Computed values

compound	space group	expt.	functional	energy of formation [eV/atom]
V$_{2}$Sc$_{4}$O$_{9}$	P-3c1	-	r2SCANh	-3.50
PtY$_{3}$	Pnma	-	r2SCAN meta-GGA	-0.76
Cr$_{3}$GeC	Cmcm	-	r2SCAN meta-GGA	-0.04
PbLa2O2	I4/mmm	-	r2SCAN meta-GGA	-2.76
TaZrFeO$_{6}$	P4$_{2}$nm	-	r2SCAN+U	-2.97
ordered HgGe$_{0.5}$Si$_{0.5}$As$_{2}$	I-4	-	r2SCAN+rVV10	-0.01
Hf$_{4}$C$_{3}$P	R-3m	-	r2SCAN meta-GGA	-1.15
Co$_{2}$VB$_{4}$	Immm	-	r2SCAN+rVV10	-0.53
AlGa$_{2}$AsS$_{3}$	Cm	-	r2SCAN+rVV10	-0.81
Al$_{9}$Co$_{2}$Sc$_{3}$	Immm	-	r2SCAN meta-GGA	-0.43
Zn$_{4}$TcZr$_{5}$	P4/mmm	-	r2SCAN meta-GGA	-0.37
V$_{3}$LiO$_{6}$	R3	-	r2SCAN meta-GGA	-2.61
BaW$_{2}$O$_{9}$Se	P2$_{1}$	-	r2SCAN meta-GGA	-2.19
KLi2BO3	Pnma	-	r2SCAN meta-GGA	-2.33
orthorhombic perovskite calcium titanium trioxide	-	formation enthalpy = -1661 kJ/mol (298 K, Kubaschewski's thermochemical tables)	HSE06 hybrid DFT	-3.27
RuHfP	P-62m	-	r2SCAN meta-GGA	-1.15
K2S2O7	C2/c	formation enthalpy = -474.2 kcal/mol	r2SCAN meta-GGA	-1.81
Cs$_{2}$GeBr$_{6}$	Fm-3m	-	r2SCAN+rVV10	-1.31
AlInMgTe$_{4}$	I-4	-	r2SCAN+rVV10	-0.64
CuCo$_{3}$Y$_{4}$	Pmm2	-	r2SCAN meta-GGA	-0.09
Fe$_{2}$KS$_{3}$	Cmcm	-	r2SCAN meta-GGA	-0.91
CoCu$_{2}$SiO$_{5}$	C2/m	-	r2SCAN+U	-1.66
Cu$_{4}$RbSe$_{3}$	P4/mmm	-	r2SCAN meta-GGA	-0.45
Ti$_{4}$Pb$_{2}$O$_{9}$F$_{2}$	C2/m	-	r2SCAN+rVV10	-3.02
Be$_{4}$RuTa	F-43m	-	r2SCAN meta-GGA	-0.45
Li$_{2}$B$_{2}$Se$_{5}$	Cmcm	-	HSE06+D3	-0.56
La$_{2}$PbBr$_{2}$	R-3m	-	r2SCAN+rVV10	-1.61
Mn2RuAl	F-43m	-	r2SCAN meta-GGA	-0.39
Cs2Na2B10O17	C2/c	-	r2SCAN+rVV10	-2.60
LaMnSi2	Cmcm	-	revTPSS	-0.69
LiNaS	P4/nmm	-	r2SCAN meta-GGA	-1.41
InAsSe	Pbam	-	r2SCAN meta-GGA	-0.45